Crystal & Symmetry & System & experiment & Method & Remark & Cell volume per atom [A^3/atom] \\
\hline
SnPtS₄ & P2/m & - & - & LDA & doubtful: it relaxed to a cell whose proportions differ from the given one's by over 8% & 19.3 \\
Ti₂ScN & R-3m & - & - & PBEsol & - & 14.6 \\
MgZn₆S₆Se & R3m & -1% equibiaxial strain in (0001) & - & r2SCAN & - & 20.1 \\
K₅CuSb₂ & R-3m & - & - & PBEsol & - & 34.7 \\
chromium aluminum carbide (Cr₂AlC) & R3m & - & - & HSE06 & - & 10.7 \\
Mn₃WO₆ & R-3 & - & volume = 11.96 Å³/atom (diffraction) & PBEsol & not the ground state & 11.6 \\
Ca₂Co₃P & R-3m & - & - & PET-OMat-S (machine-learned potential) & - & 14.9 \\
ilmenite cadmium metastannate & R-3 & at 6 gigapascals & - & r2SCAN & - & 12.6 \\
Zn₄O₃S & I-42m & uniaxial strain ε = +0.8% along [110] & - & PBEsol & - & 13.4 \\
Ga₂Al₂PSb₃ & C2 & - & - & vdW-DF2 & - & 30.0 \\
Ti₄CuAl & P4/mmm & -0.75% equibiaxial strain in (110) & - & PBEsol & - & 15.4 \\
Cd₃MgS₄ & R-3m & - & - & SevenNet-l3i5 (machine-learned potential) & - & 20.2 \\
BaFePtO6 & P-31c & - & - & PBEsol & - & 14.1 \\
alpha-quartz silica & P3₁21 & - & volume = 12.56 Å³/atom (diffraction) & rigid-ion Morse (force field) & - & 12.7 \\
CdZnSe2 & P3m1 & -2.4% biaxial strain in the (0001) plane & - & PET-OMat-S+D3(BJ) (machine-learned potential) & - & 24.8 \\
CBrAs & R3m & - & - & LDA & - & 25.1 \\
Ti₅Cu₄Al & P4/mmm & - & - & PBEsol & - & 14.2 \\
WCo3 & Pm-3n & - & WCo3 (P63/mmc): volume = 11.69 Å³/atom (diffraction) & EAM (force field) & - & 12.8 \\
Ti₂Co₃Ag₂ & R3m & - & - & PBEsol & - & 13.8 \\
Sr2NiTaO6 & Fm-3m & spins ferromagnetic & - & MS-PBEl & - & 12.3 \\
FeTi₂Ga₂ & P4/mbm & - & - & r2SCAN & - & 15.3 \\
CaTiN₂ & P3m1 & - & CaTiN2 (Pmmn): volume = 13.41 Å³/atom (293 K, diffraction) & PBEsol & - & 12.4 \\
Pb₂TiO₄ & I4/mmm & at 3 gigapascals & - & SevenNet-l3i5 (machine-learned potential) & - & 14.2 \\
TaNbAs₂ & Imm2 & - & - & LDA & - & 16.9 \\
V₅Au₇ & C2/m & - & - & PBEsol & - & 15.3 \\
Ba3In2As2P2 & Cm & +0.75% biaxial strain in the (001) plane & - & HSE06 & - & 31.6 \\
Al₄BP₅ & R3m & - & - & vdW-DF2 & - & 19.8 \\
Cd₂Mg₂SeTe₃ & P3m1 & - & - & PBEsol & - & 31.8 \\
ZnNi₅ & Cmmm & - & - & PBEsol & - & 10.7 \\
SiGeS4 & I-4 & -1% biaxial strain in the (100) plane & - & PBEsol & - & 22.2 \\
CoSn2 & I4/mcm & - & volume = 18.42 Å³/atom (diffraction) & PBEsol & - & 17.7 \\
cubic perovskite AlBiO₃ & - & - & - & PBEsol & - & 10.6 \\